DFT results

DFT (r2SCAN) predicts that Ti3NbC [C2/m] has a computed band gap of 0.00 eV.
r2SCAN+rVV10 gives the (100) surface of BiInS2 [P21/m] a work function of 4.72 eV.
G0W0 with spin-orbit coupling predicts that SnCa17Sr9O27 [R3m] has a computed band gap of 4.01 eV.
RPBE predicts that Al5Cu5Y2 [Pmmm] has an adsorption energy of O by RPBE of -2.20 eV, an adsorption energy of NH2 by RPBE of -0.85 eV and an adsorption energy of O less that of NH2 by RPBE of -1.35 eV.
DFT (r2SCAN) gives Pt2Hf [Cmcm] a formation energy of -1.11 eV per atom.
hybrid DFT (HSE06) predicts that Ga2Mg3S6 [R-3m] has a computed band gap of 2.37 eV.
hybrid DFT (HSE06) predicts that ullmannite-type IrBiS has a magnetic moment of 0.00 μB per atom.
DFT (r2SCAN) gives Mg5Ca3Si8O24 [P1] a volume of 10.9 Å³ per atom.
DFT (r2SCAN) gives ThCo2Ge2 [I4/mmm] a largest atomic moment of 1.00 μB, a magnetisation of 0.25 T, a size of the spin polarisation at Fermi level of 7 % and a lead of parallel spins over the best other order of 8 meV per magnetic atom.
r2SCAN+rVV10 predicts that AgY2KS4 [Cmcm] has a formation energy of -1.87 eV per atom.
r2SCAN+rVV10 gives the (011) surface of Tl2SiS3 [P-1] a surface energy of 0.22 J/m².
hybrid DFT (HSE06) gives rubidium ferrate [Pnma] a computed least direct gap of 3.59 eV.
r2SCAN+DMFT at 600 K, paramagnetic predicts that nickel orthosilicate [Fd-3m] (double counting: following, kelvin: 600) has a paramagnet's gap by DMFT of 6.3 eV, a paramagnet's largest lasting local moment along one axis by DMFT of 1.88 μB and a largest instantaneous local moment along one axis by DMFT of 1.91 μB.
r2SCAN, against HSE06's band edges gives interstitial Na in Bi4Si3O12 [I-43d] a defect's donor level, below the conduction-band bottom of 1.26 eV, a defect's acceptor level, above the valence-band top of 4.07 eV and a defect's deepest level, from the nearer band edge of 1.26 eV.
G0W0 with the Bethe-Salpeter equation (from r2SCAN) gives 2H-tin disulfide [P-3m1] an energy of the lowest direct exciton by G0W0 and the Bethe-Salpeter equation of 2.70 eV.
r2SCAN+rVV10 gives ilmenite-type manganese metagermanate a formation energy of -1.95 eV per atom.
PBEsol ΔSCF, scaled to measurement predicts that MoGdO4F [P2_1/c] has an estimated energy of Ce³⁺'s lowest 4f-5d absorption of 3.19 eV.
DFT (r2SCAN) predicts that marcasite-type ruthenium diantimonide has a bulk modulus of 126 GPa.
vdW-DF3-opt2 gives NdB [Cmcm] a density of 6.42 g/cm³, an energy above competing phases of 40 meV/atom and a states at Fermi level of 0.73 per eV per atom.
DFT (r2SCAN) predicts that WNb4In3Bi8O28 [P1] has a magnetic moment of 0.00 μB per atom.
DFT (r2SCAN) predicts that interstitial B in Pt2Si [I4/mmm] has a binding energy of one added B atom of -2.75 eV, a volume that one added B atom takes up of 17.5 Å³ and a change of the cell's net moment with one B atom added of 0.00 μB.
hybrid DFT (HSE06) gives hafnium titanate [P-1] a computed least direct gap of 5.05 eV.
r2SCAN+rVV10 predicts that the (100) GaNaGe2O6 pyroxene surface has a surface energy of 1.03 J/m².
DFT (r2SCAN) predicts that Sc5Ge4 [Cmce] has a volume of 20.0 Å³ per atom.
r2SCAN+U gives TiAlFeO5 [Cmc2_1] (element: Al) a field gradient Vzz at Al of -0.38 10²¹ V/m², an asymmetry η of the gradient at Al of 0.08, a quadrupole coupling of ²⁷Al of 1.34 MHz and a frequency of ²⁷Al's highest NQR line of 0.4 MHz.
DFT (r2SCAN) predicts that CdAg2GeTe2Se2 [C2] has a density of 5.80 g/cm³, an energy above competing phases of 21 meV/atom and a cohesive energy of 2.82 eV/atom.
r2SCAN+rVV10 predicts that a neutral Cd vacancy in pyrite-type CdSe2 [Pa-3] has a change of the net moment by a vacancy of 0.00 μB.
DFT (r2SCAN) predicts that a dilute solid solution of silicon in WC-type niobium nitride [P-6m2] has a heat of solution of Si on N's site of 3.64 eV, a heat of solution of Si on N's site at saturation of 4.55 eV and a change of volume by one atom of Si on N's site of 11.8 Å³.
r2SCAN+rVV10 gives NdHBr2 [P6_3/mmc] a volume of 24.0 Å³ per atom.
r2SCAN+rVV10 gives LiGeSbTe3 [Cm] a formation energy of -0.34 eV per atom.
DFT (r2SCAN) predicts that RuCoSrO5 [P2_1/c] has a magnetic moment of 0.00 μB per atom.
DFT (r2SCAN) predicts that Zn2Cu9Sr [I4_1/amd] has a density of 7.80 g/cm³, an energy above competing phases of 29 meV/atom, a cohesive energy of 3.37 eV/atom and a states at Fermi level of 0.32 per eV per atom.